compound  symmetry  case  lab value  theory  remark  result
monoclinic scandium tantalum oxide ScTaO4  P21/c, monoclinic  constrained to the YTaO4 lattice  -  DFT-PBE  -  average nearest-neighbor distance ⟨dNN⟩ 1.988 angstrom; ⟨d⟩ from the Sc site to its 7 NNs 2.345 angstrom
tetragonal gallium aluminum nitride Ga2AlN3  I-4m2, tetragonal  +3% [100]/[001] shear strain  -  DFT-PBEsol  -  average nearest-neighbor distance ⟨dNN⟩ 1.913 angstrom; min. N–1NN distance 1.888 angstrom; maximum distance from N to its first-shell neighbors 1.960 angstrom
Sc3AlGaN5  Imm2  +1.5% biaxial strain in the (010) plane  -  hybrid DFT (HSE06)  -  theoretical electronic band gap 1.96 eV
rhombohedral lead titanium oxide PbTiO3  R32, rhombohedral  -  PbTiO3 (P4mm): volume = 12.67 Å³/atom (158 K, diffraction)  MACE-MPA-0 (machine-learned potential)  -  volume 13.8 Å³/atom
tetragonal Sn2SSe  P4/mmm, tetragonal  -  -  DFT-PBEsol  -  volume 24.9 Å³/atom
TiTaC2  P4/mmm  +1% uniaxial strain along [100]  -  DFT-PBEsol  without LO-TO splitting  ω_max(Γ) 642 1/cm
trigonal hafnium molybdenum nitride HfMo5N6  P-31m, trigonal  -  -  DFT-PBE  -  electronic density of states near the Fermi level (within about 0.4 eV) 0.480 states/eV per atom
trigonal PtTeSe  P3m1, trigonal  -  -  PET-MAD-S 1.6 (machine-learned potential)  doubtful: it includes the strain energy of another functional's geometry  E_form -0.42 eV per atom
Sr4AlSbO8  C2/m  -  -  vdW-DF-cx  -  hole conductivity effective mass (directional harmonic mean) 2.574 m0
NaLaAl2Ge2  Pmm2  -  -  PET-MAD-S 1.6 (machine-learned potential)  -  bulk elastic modulus 54 GPa
trigonal InAl2Ga3N3P3  P31m, trigonal  ε_biax = -1.5% in the (11-20) plane  -  DFT-PBE  -  energy relative to the unstrained structure 5.542 meV atom⁻¹; half-trace of the in-plane stress tensor (compression negative) -3.431 GPa
monoclinic cadmium zinc molybdenum oxide CdZnMo2O8  P2, monoclinic  ε_biax = -0.8% in the (100) plane  -  DFT-PBEsol  -  unit-cell edge length a 4.873 angstrom; b 5.794 angstrom; c-axis lattice parameter 4.899 angstrom; mass per unit volume 5.975 g/cc; average nearest-neighbor distance ⟨dNN⟩ 1.866 angstrom; min. Zn–1NN distance 2.007 angstrom
monoclinic In6As5Sb  Pm, monoclinic  +4.5% [010]/[100] shear strain  -  PBE0  doubtful: the step to a band edge, which was taken from another method's bands, may not hold here  theoretical minimum direct band gap 0.431 eV
hafnium zirconium sulfide Hf2ZrS6  -  2D slab  -  DFT-PBE  -  E_vac − E_CBM 5.20 eV
beta-MgCl2  -  ε_biax = +1% in the (0001) plane  -  PBEsol+D3(BJ)  without LO-TO splitting  ω_max(Γ) 364 1/cm
tetragonal Zr2HfCN2  I4mm, tetragonal  (001) in-plane biaxial strain of +2.4%, no out-of-plane cell relaxation  -  DFT-PBE  -  electronic density of states near the Fermi level (within about 0.2 eV) 0.287 states/eV per atom; energy relative to the unstrained structure 25.49 meV atom⁻¹; half-trace of the in-plane stress tensor (compression negative) 12.98 GPa
tetragonal Na5Cl4Br  I4/mmm, tetragonal  -  -  DFT-PBEsol  without LO-TO splitting  ω_max(Γ) 226 1/cm
cubic HfO2  -  -  volume = 11.15 Å³/atom (diffraction)  DFT (LDA)  -  volume 10.3 Å³/atom
monoclinic W4Mo2Ir3Ag3 intermetallic  Pm, monoclinic  ε_biax = -3% in the (001) plane  -  DFT-PBEsol  -  volume 14.7 Å³/atom
rhombohedral CoPd intermetallic  R-3m, rhombohedral  +2.25% axial strain in the [0001] direction  -  DFT-PBE  -  volume 13.5 Å³/atom
tetragonal GeSi3O8  P-4m2, tetragonal  -  -  HSE06@PBE  -  theoretical electronic band gap 6.56 eV
PtNiGeSi  P21/m  -  -  DFT-PBEsol  -  electronic density of states near the Fermi level (within about 0.2 eV) 0.373 states/eV per atom
tetragonal Ti2MoW3Al10 intermetallic  P4mm, tetragonal  -  -  DFT-PBE  -  theoretical electronic band gap 0.00 eV
orthorhombic ZrHf2SiS8  Pmm2, orthorhombic  pressure: 4.5 GPa  -  HSEsol  -  theoretical electronic band gap 0.98 eV